First-principles data

HSE run on cubic Mn3Se4 (Fd-3m) (remark: not the ground state) finished: magnetization M = 1.86 μB/atom
GGA-PBEsol run on tetragonal Ta2MnOs (P4/mmm) finished: magnetization M = 0.06 μB/atom
r²SCAN run on orthorhombic Co3AgCu4 (Pmm2) finished: magnetization M = 0.68 μB/atom
r²SCAN run on monoclinic RhCuF6 (C2/m), ordered, space group C2/m, 100% unlike pairs finished: magnetization M = 0.25 μB/atom
BEEF-vdW run on monoclinic Ru4Rh3Co (Pm), biaxially strained by +1.6% in the (001) plane finished: magnetization M = 0.24 μB/atom
HSE12s run on cubic MnGe (P213), uniaxial [001] strain of +3%, laterally clamped finished: magnetization M = 1.63 μB/atom [measured: unstrained MnGe (B20, P213): saturation moment per atom = 0.95 μB (in a saturating field, 5 K, approximate; field-induced technical saturation above about 13 T, helimagnet, magnetization curves)]
r²SCAN run on tetragonal CaWMnP2 (I-4m2), uniaxial [100] strain of +2%, laterally clamped finished: magnetization M = 0.61 μB/atom
GGA-PBEsol run on trigonal Fe2Co (P-3m1), biaxially strained by -1.2% in the (0001) plane finished: magnetization M = 2.25 μB/atom
TASK run on trigonal Co6PtGe4 (P3m1), biaxially strained by +3% in the (0001) plane finished: magnetization M = 0.74 μB/atom
LDA run on hexagonal CrWPt6 (P-6m2) finished: magnetization M = 0.34 μB/atom
LC-ωPBE run on stannite-type CuMn2InSe4, uniaxial [110] strain of +1%, laterally clamped finished: magnetization M = 0.00 μB/atom
HSE run on Fe6GeO8 (Fm-3m), at 6 GPa finished: magnetization M = 0.80 μB/atom
HSE run on beta-MnO2, biaxially strained by +0.75% in the (001) plane finished: magnetization M = 0.00 μB/atom
r²SCAN run on monoclinic CaCoS2O8 (C2/m), uniaxial strain ∥ [100]: -0.5% finished: magnetization M = 0.25 μB/atom
LC-ωPBE run on Sr3NiO4 (Pm-3m) (remark: not the ground state) finished: magnetization M = 0.25 μB/atom
r²SCAN run on rhombohedral TiScBr6 (R-3) finished: magnetization M = 0.12 μB/atom
LDA run on trigonal Cd2NiO3 (P-3m1), uudd state finished: magnetization M = 0.00 μB/atom
BEEF-vdW run on trigonal Ru3Al2Co7 (P3m1) finished: magnetization M = 0.58 μB/atom
r²SCAN run on L10 CoPt, under +2.25% shear between [100] and [001] finished: magnetization M = 1.22 μB/atom [measured: unstrained CoPt (P4/mmm): net moment = 1.2 μB/atom]
GGA-PBEsol run on monoclinic Nb3VAs4Te4 (C2) finished: magnetization M = 0.09 μB/atom
r²SCAN run on tetragonal MnGa2 (P4/mmm) finished: magnetization M = 0.71 μB/atom
r²SCAN run on monoclinic Fe7Sn7F34 (C2/m) (remark: not the ground state) finished: magnetization M = 0.71 μB/atom
vdW-DF-cx run on tetragonal Mn2PtPdNi2 (P4/mmm), external pressure of 2 GPa finished: magnetization M = 1.48 μB/atom
r²SCAN run on tetragonal ZrCrIr6 (P4/mmm) finished: magnetization M = 0.16 μB/atom